Sm4N2S3 (C2/m): calculated and measured properties

Volume: lab: 22.37 Å³/atom (diffraction) | calculated: PBE 23.02 Å³/atom; r²SCAN+rVV10 22.54 Å³/atom; r2SCAN 22.82 Å³/atom